Computed values

| formula | space group | case | functional | remark | result | experiment |
|---|---|---|---|---|---|---|
| BaSnS2 | P21/c | (010) surface, 18.7 Å film | SevenNet-0 (machine-learned potential) | - | surface energy 0.14 J/m² | - |
| AcN | P6_3mc | - | DFT-PBEsol | - | density of states within about 0.2 eV of the Fermi level 0.075 states/eV per atom | - |
| TiAgAl2 | P4/mmm | - | EAM (force field) | doubtful: it relaxed to a cell whose proportions differ from the given one's by over 8% | elastic constant C44 26.18 GPa; Poisson's ratio (Hill average) 0.365; longitudinal speed of sound in a polycrystal 4.542 km/s; transverse speed of sound in a polycrystal 2.091 km/s; elastic Debye temperature 271.3 K | - |
| Ba2TiMnO6 | Fm-3m | Pb substituting for Ba, 1 in 8 | WC | not the ground state | net spin moment of the cell 12 μB; largest spin moment on one atom 2.515 μB | - |
| InGaNAs (11-20) surface | P3m1 | 7.6 Å slab | PBE+D3(BJ) | - | electron affinity 4.58 eV | - |
| Fe6Co4NiPt | C2/m | - | BLYP | doubtful: it includes the strain energy of another functional's geometry | formation energy -0.02 eV per atom | - |
| ε-InSe | P-6m2 | sheet, 3 layers | PBEsol+D3(BJ) | - | calculated band gap 0.71 eV | InSe (P-6m2): optical gap 2.84 eV (film, 1 layer, 300 K, photoluminescence) |
| Ga2Al4As3Sb3 | Pm | - | r2SCAN+D3(BJ) | - | volume 25.6 Å³ per atom | - |
| NaBiSSe | R3m | - | PET-MAD-S 1.6 (machine-learned potential) | - | volume 25.5 Å³ per atom | - |
| ordered NiGe0.25Si0.75 | R3 | Al substitutional on Ge, site fraction 1/4 | DFT (LDA) | doubtful: it includes the strain energy of another functional's geometry | substitution energy -1.69 eV | - |
| ordered InP0.5Sb0.5 (11-20) surface | R3m | 8.8 Å slab | PBEsol+D3(BJ) | - | ionization potential 4.78 eV | - |
| perovskite YTiO3 | Pnma | (001) surface, 10.4 Å film | DFT-PBEsol | doubtful: it includes the strain energy of another functional's geometry | surface energy 1.35 J/m² | - |
| ordered Hf0.5Zr0.5SiO4 | I-4m2 | - | DFT-PBE | - | lattice constant a 6.661 Å; lattice constant c 6.018 Å | - |
| Sb2Te3 | R-3m | two-dimensional crystal, 2 monolayers | vdW-DF-cx | - | electron affinity 4.26 eV | - |
| CaRuN2 | R3m | neutral Ca vacancy, 28-atom cell, from the pure elements | PET-MAD-S 1.6 (machine-learned potential) | - | formation energy 2.65 eV | - |
| HfZrTiN3 | P3m1 | As substituting for N (next to 3 Hf and 3 Zr), 1 in 12 | DFT-PBEsol | doubtful: it includes the strain energy of another functional's geometry | substitution energy 5.93 eV | - |
| R-Nb2O5 | - | - | DFT-PBE | - | formation energy -2.71 eV per atom | Nb2O5 (phase not stated): formation enthalpy -455.2 kcal/mol (298 K, combustion calorimetry) |
| MgPb3 | P-6m2 | - | DFT-PBE | - | density of states within about 0.2 eV of the Fermi level 0.490 states/eV per atom; mean Fermi velocity 10.70 10⁵ m/s | - |
| TaNbMoWAs8 | Cm | - | DFT (LDA) | doubtful: it includes the strain energy of another functional's geometry | energy of mixing from TaNbW2As8 and TaNbMo2As8 in the Cm structure -0.593 meV/atom | - |
| Sb | Im-3m | - | DFT-PBE | - | density of states within about 0.4 eV of the Fermi level 0.665 states/eV per atom | - |
| In2AlAs3 | Cc | - | DFT-PBE | - | lattice constant a 7.376 Å; lattice constant b 12.79 Å; lattice constant c 7.372 Å; density 4.871 g/cm³; mean distance to the nearest neighbour 2.546 Å; β of the conventional cell 109.3 ° | - |
| D019 Ti3Al (0001) surface | - | 4.6 Å slab | DFT-PBEsol | - | work function 4.27 eV | - |
| ordered Hf0.5Zr0.5SSe | Cm | two-dimensional crystal, 1L | DFT (LDA) | - | electron affinity 5.47 eV | - |
| GeSiN2O | P21 | (001) surface, 19.2 Å film | WC | - | ionization potential 6.43 eV | - |
| HfZrNbN3 | Imm2 | Ta substitutional on Nb, 11.1% Ta doping | DFT-PBE | - | density of states within about 0.4 eV of the Fermi level 0.345 states/eV per atom | - |
| Ni2MnIn (110) surface | Fm-3m | 4.3 Å slab | DFT-PBE | - | mean distance to the nearest neighbour 2.508 Å; distance between the film's outermost nuclei 2.820 Å; shortest distance between two atoms 2.451 Å | - |
| LuReNiAl (110) surface | F-43m | 8.9 Å slab | PBE+rVV10L | - | work function 3.30 eV | - |
| W3Ge2Si4 | I4/mmm | neutral Si monovacancy (next to 4 Ge, 1 Si and 5 W), 36-site supercell | DFT-PBEsol | - | density of states within about 0.4 eV of the Fermi level 0.293 states/eV per atom | - |
| TiCrP (10-10) surface | P-62m | 5.5 Å slab | DFT (LDA) | doubtful | work function 3.91 eV | - |
| MgSnO2 | P2_1/m | - | AM05 | doubtful: it includes the strain energy of another functional's geometry | formation energy -1.76 eV per atom | - |
| rock-salt HfN | Fm-3m | (001) surface, 11.3 Å film | DFT-r2SCAN | - | work function 2.20 eV | HfN (Fm-3m): work function 3.7 eV |
| delta′-NbN | - | Ta substitutional on Nb, 25% Ta doping | LAK | - | density of states within about 0.4 eV of the Fermi level 0.164 states/eV per atom | - |